Computed values

When cubic pyrochlore cadmium niobate is calculated with DFT-PBEsol (remark: without LO-TO splitting), the highest optical phonon frequency at Γ is 877 cm-1.
When AsPO$_{2}$F$_{6}$ (P-1, triclinic) is calculated with rVV10, the isotropic shear modulus μ (Hill approximation) is 7.54 GPa, the Young's modulus E in the Hill approximation is 19.39 GPa and the Poisson's ratio from the Hill-averaged bulk and shear moduli is 0.285.
We ran AM05 on Y$_{2}$C (yttrium hypocarbide) (Cmcm, orthorhombic) and found that its density of states within about 0.2 eV of the Fermi energy is 0.944 states/eV per atom.
We ran SevenNet-l3i5 (machine-learned potential) on In$_{4}$Co (I4/mmm, tetragonal) and found that its ΔH$_{f}$ is 0.1 eV per atom.
When ZrGeO$_{4}$ (zirconium orthogermanate) (Cmmm, orthorhombic) (-2.25% isotropic strain within the (010) plane) is calculated with MACE-MPA-0 (machine-learned potential), the V/N is 11 Å^3/atom. When unstrained ZrGeO4 (I41/a) is measured, the volume is 10.41 Å³/atom (diffraction).
We ran TASK on Rb$_{2}$NaRhBr$_{6}$ (P-3m1, trigonal) and found that its reciprocal of the direction-averaged inverse hole effective mass is 3.778 m₀.
When SnGe3STe3 (Pm) is calculated with hybrid DFT (HSE06), the computed direct gap E$_{g}$,dir is 0.333 eV and the reciprocal of the direction-averaged inverse hole effective mass is 0.099 m₀.
When V$_{2}$GaC (P6$_{3}$/mmc, hexagonal) (+3.6% [11-20] uniaxial strain, lateral dimensions fixed) is calculated with hybrid DFT (HSE06), the softest optical mode frequency at q = 0 (negative if unstable) is 95.89 cm-1.
We ran DFT (r2SCAN) on Ba$_{2}$CuO$_{2}$F (R-3m, rhombohedral) (remark: doubtful) and found that its reciprocal of the direction-averaged inverse hole effective mass is 5.846 m₀.
We ran LC-ωPBE on In6NP4As (R3) and found that its V/N is 23 Å^3/atom.
We ran rVV10 on epsilon-indium(II) selenide (+1.5% [11-20] uniaxial strain, lateral dimensions fixed) and found that its energy relative to the unstrained structure is 1.258 meV atom⁻¹ and its uniaxial stress σ (positive in tension) is 0.864 GPa.
When Na4KI5 (Immm) is calculated with DD-RSH-CAM, the computed direct gap E$_{g}$,dir is 5.990 eV.
We ran DFT (r2SCAN) on Li$_{3}$UO$_{4}$ (I4/mmm, tetragonal) (remark: without LO-TO splitting) and found that its highest optical phonon frequency at Γ is 602 cm-1.
We ran PBEsol+DMFT on MoIr2Al (P4/mmm) (on the lattice of MoNi2Al) and found that its largest long-lived d-shell local moment in the paramagnetic state is 0.085 μB, its maximum instantaneous local moment of a d shell is 1.728 μB and its quasiparticle mass enhancement 1/Z is 1.061.
We ran DFT-PBEsol on CsK$_{2}$BiF$_{6}$ (R3, rhombohedral) (external pressure of 1.5 GPa) and found that its V/N is 20 Å^3/atom.
We ran DFT (r2SCAN) on BeHg$_{3}$S$_{4}$ (I-42m, tetragonal) and found that its V/N is 22 Å^3/atom.
We ran DFT (r2SCAN) on GaAl$_{2}$BP$_{4}$ (P3m1, trigonal) (+0.5% isotropic strain within the (0001) plane) and found that its V/N is 18 Å^3/atom.
We ran DFT (r2SCAN) on YFe$_{2}$GeSi (I4mm, tetragonal) (+1.5% isotropic strain within the (001) plane) (remark: doubtful: it relaxed to a cell whose proportions differ from the given one's by over 8%) and found that its density of states within about 0.2 eV of the Fermi energy is 0.309 states/eV per atom, its spin polarisation near the Fermi level is -1.50 %, its maximum site-projected spin moment is 2.728 μB, its energy relative to the unstrained structure is 5.134 meV atom⁻¹ and its average in-plane normal stress (+ tensile, − compressive) is 3.304 GPa.
When TaZr$_{2}$Mo$_{5}$ (I4/mmm, tetragonal) is calculated with LDA (VWN), the density of states within about 0.2 eV of the Fermi energy is 0.878 states/eV per atom.
We ran PET-OMAD-S (machine-learned potential) on LiYRhSb (F-43m) and found that its incompressibility is 100 GPa.
We ran hybrid DFT (HSE06) on Ti$_{4}$InN$_{2}$S (P-6m2, hexagonal) (remark: doubtful: it includes the strain energy of another functional's geometry) and found that its ΔH$_{f}$ is -1.4 eV per atom.
When MgScInAl (Pmmm, orthorhombic) is calculated with DFT (r2SCAN), the computed electronic band gap is 0.0 eV.
When HfZrRuN$_{3}$ (P3m1, trigonal) is calculated with hybrid DFT (HSE06), the computed electronic band gap is 0.0 eV.
We ran OFR2 on ScAu2Sn (P4/mmm) and found that its V/N is 19 Å^3/atom.
When CdSnSb2 (I-42d) is calculated with DFT (LDA) (remark: without LO-TO splitting), the highest optical phonon frequency at Γ is 184 cm-1.
When YIn2GaN4 (P-42m) is calculated with hybrid DFT (HSE06), the V/N is 15 Å^3/atom.
When AuCu$_{3}$Zn$_{4}$ (P4/mmm, tetragonal) is calculated with SG4, the computed electronic band gap is 0.0 eV.
We ran hybrid DFT (HSE06) on Nb$_{4}$VZn (Amm2, orthorhombic) and found that its V/N is 16 Å^3/atom.
We ran DFT (LDA) on ScLaPt2Al2 (P-3m1) and found that its ΔH$_{f}$ is -1.1 eV per atom.
We ran LAK on Ba$_{2}$CrNbS$_{4}$O$_{2}$ (I4/mmm, tetragonal) (remark: not the ground state) and found that its computed electronic band gap is 0.6 eV.
When PdAg$_{3}$N (Pm-3m, cubic) is calculated with HSE12s+SOC, the V/N is 15 Å^3/atom.
When NaIrS$_{2}$ (R3m, rhombohedral) is calculated with MVS, the electron band mass is 0.41 m₀.